Simulation summary

rock-salt columbium carbide in Fm$\bar{3}$m, No. 225 by DFT-PBEsol → density of states within about 0.2 eV of the Fermi level 0.360 states/eV per atom, mean Fermi velocity 8.177 10⁵ m/s, shear modulus (Hill average) 215.0 GPa, Young's modulus (Hill average) 527.5 GPa, elastic constant C11 717.5 GPa, elastic constant C12 123.9 GPa [expt.: shear modulus = 182 GPa, Young's modulus = 580 GPa, C11 = 620 GPa (rock salt, single crystal), C12 = 200 GPa (rock salt, single crystal)]
hexagonal SiGe in P6$_{3}$/mmc, No. 194 by DFT (LDA) → bulk modulus 84 GPa
rhombohedral GeSi$_{4}$C$_{4}$Sn in R3m, No. 160, +1.6% biaxial strain in the (0001) plane, other dimensions held by DFT-PBE → density of states within about 0.2 eV of the Fermi level 0.118 states/eV per atom, mean in-plane stress, positive in tension 5.049 GPa
beta-trisilicon tetranitride in P6$_{3}$/m, No. 176, started as P63 by vdW-DF-cx → volume 11 Å³ per atom [expt.: volume = 10.40 Å³/atom (295 K, diffraction)]
InTe, sheet by PBEsol+D3(BJ)+SOC → theoretical band gap 1.1 eV
LiNbSe3 in R-3c, at 1 GPa by PET-MAD-S 1.6 (machine-learned potential) → volume 22 Å³ per atom
cubic HfMo$_{2}$ in Fd$\bar{3}$m, No. 227, +1% uniaxial strain along [110], other dimensions held by DFT (r2SCAN) → mean distance to the nearest neighbour 2.823 Å, shortest distance from Hf to its first shell of neighbours 3.127 Å, longest distance from Hf to its first shell of neighbours 3.288 Å
PtSSe, sheet, -1% biaxial strain in its plane by PW91 (remark: doubtful) → electron affinity 4.8 eV
monoclinic Si$_{4}$Ge$_{3}$Sn in Pm, No. 6 by GFN1-xTB (tight binding) → volume 24 Å³ per atom
orthorhombic AuCuSnBi in Pmm2, No. 25 by r²SCAN+D3(BJ) → density of states within about 0.2 eV of the Fermi level 0.393 states/eV per atom
orthorhombic CdZn$_{4}$SSe$_{4}$ in Imm2, No. 44 by mBJ → mean electron effective mass 0.20 electron masses
tausonite (strontium titanium trioxide), at 3 GPa by PBEsol0 → theoretical smallest direct gap 4.339 eV [expt.: SrTiO3 (cubic perovskite, Pm-3m) at ambient pressure: smallest direct gap = 3.75 eV]
titanium aluminium carbide 312 MAX phase, +1% biaxial strain in the (0001) plane by WC → density of states within about 0.4 eV of the Fermi level 0.318 states/eV per atom
rhombohedral Pb$_{2}$ZrSnO$_{6}$ in R3m, No. 160 by SevenNet-l3i5 (machine-learned potential) → shear modulus (Hill average) 49.05 GPa, Young's modulus (Hill average) 128.7 GPa, elastic constant C11 209.7 GPa, elastic constant C12 84.18 GPa, elastic constant C13 67.74 GPa, elastic constant C33 176.7 GPa
monoclinic Sn$_{5}$SbAs$_{6}$ in Cm, No. 8, -1% biaxial strain in the (100) plane by vdW-DF-cx (remark: doubtful: it includes the strain energy of another functional's geometry) → energy relative to the unstrained cell -2.477 meV/atom
trigonal Ga$_{2}$Al$_{2}$N$_{3}$Sb in P3m1, No. 156 by DFT-PBE → density 4.802 g/cm³, mean distance to the nearest neighbour 2.040 Å, lattice constant a 3.153 Å, lattice constant c 14.35 Å, mean distance from the Sb site to its 4 nearest neighbours 3.059 Å